Computed values

According to WC, TiNb2CN2 [I4mm, #107] (+4.5% shear deformation between [001] and [100]) has a DOS near EF (about ±0.2 eV) of 0.409 states/eV per atom.
At the DFT (r2SCAN) level, RhCoCuNi [Pmm2] (Pmm2 order with 50% unlike pairs) shows a DOS near EF (about ±0.4 eV) of 0.977 states/eV per atom, a spin polarization ratio near the Fermi energy of -64.09 % and a maximum local spin moment of 2.146 Bohr magnetons.
At the PBE+U level, NaMn2F7 [Cmmm] shows a magnetization M of 0.00 Bohr magnetons per atom.
According to DFT (PBEsol), Mn3B [Cmcm, #63] (remark: doubtful: it includes the strain energy of another functional's geometry) has an E_f of -0.36 eV/atom.
In experiments on WMoS4 (alloy, P63/mmc), the smallest direct gap is 1.85 eV (photoluminescence). At the PBE+U+D3(BJ) level, WMoS4 [P-6m2] shows a calculated minimum direct band gap of 1.253 eV.
At the HSE06@PBE level, Na2KS3 [Amm2, #38] shows a calculated bandgap of 2.18 eV.
According to AM05, MnFeCo3Pt3 [P4mm, #99] (remark: doubtful: it includes the strain energy of another functional's geometry) has an E_f of -0.07 eV/atom.
At the DFT (PBEsol) level, HfZr2VS8 [Amm2] shows an E_f of -1.27 eV/atom.
At the DFT (PBEsol) level, RuCo5 [Amm2] (+3% biaxial strain in the (100) plane, other dimensions held) (remark: doubtful) shows a total energy per atom referenced to zero strain of 32.88 meV/atom.
Experimentally, unstrained BP (zincblende, F-43m) has a band gap of 2.1 eV (300 K). According to B3LYP, zincblende BP (biaxial ε∥ = +1.5%, (001) plane) has a calculated bandgap of 2.38 eV.
According to optB88-vdW, PdS2 [P-3m1, #164] (pressure: 3 GPa) (remark: doubtful) has a Fermi-surface average of vF of 4.417 10⁵ m/s.
According to DFT (r2SCAN), CSiO4 [Imm2] has a conduction-band effective mass of 0.66 mₑ.
According to MACE-MPA-0 (machine-learned potential), Ti3TaCo12 [R-3m] (+1.2% biaxial strain in the (0001) plane) has a mean atomic volume of 12.0 Å3/atom.
According to DFT (PBE), Ca2PbH6 [P-3m1, #164] has an E_f of -0.21 eV/atom.
At the DFT (r2SCAN) level, Hf3W3Zr2C4 [P3m1, #156] shows a DOS near EF (about ±0.4 eV) of 0.599 states/eV per atom.
According to DFT (PBEsol), MnSbSe2I [C2/m, #12] (opposite spins on successive (001) layers) has a calculated bandgap of 0.49 eV.
At the DFT (PBE) level, RuC2 [Pmmn] shows an E_f of 0.47 eV/atom.
At the DFT (PBEsol) level, PtSb [F-43m] shows a DOS near EF (about ±0.2 eV) of 0.685 states/eV per atom, a Fermi-surface average of vF of 8.098 10⁵ m/s and an energy difference ΔE with respect to the P63/mmc phase of 366.6 meV/atom.
According to PET-MAD-S 1.6 (machine-learned potential), Na2LiSb3S6 [P2/m, #10] has a mean atomic volume of 20.9 Å3/atom.
At the DFT (r2SCAN) level, LuNbO4 [P-4m2] shows an E_f of -3.22 eV/atom.
According to MACE-MPA-0 (machine-learned potential), Zn2In2O5 [P63/mmc, #194] has an arithmetic mean of the Voigt and Reuss shear moduli of 44.02 GPa, an aggregate Young's modulus Y (VRH) of 119.2 GPa, an elastic stiffness c11 of 208.8 GPa, an elastic stiffness c12 of 140.8 GPa, an elastic stiffness c13 of 82.49 GPa and an elastic stiffness c33 of 201.8 GPa.
At the DFT (PBEsol) level, CuPt-ordered InGaAs2 [R3m] (+0.5% uniaxial strain along [0001]) shows an a of 4.156 angstrom, a unit-cell parameter c of 20.55 angstrom, a ρ of 5.420 g cm⁻³, an average nearest-neighbour interatomic distance of 2.510 angstrom, a shortest In–neighbor distance in the first coordination shell of 2.589 angstrom and a largest In–ligand distance in the first coordination shell of 2.638 angstrom.
According to DFT (PBEsol), LiNa2CuTe2 [P-6m2, #187] has a mean atomic volume of 23.7 Å3/atom.
At the Stillinger-Weber (force field) level, CdZn4S4Se [R3m, #160] (-2.4% axial strain in the [11-20] direction) shows a mean atomic volume of 21.2 Å3/atom.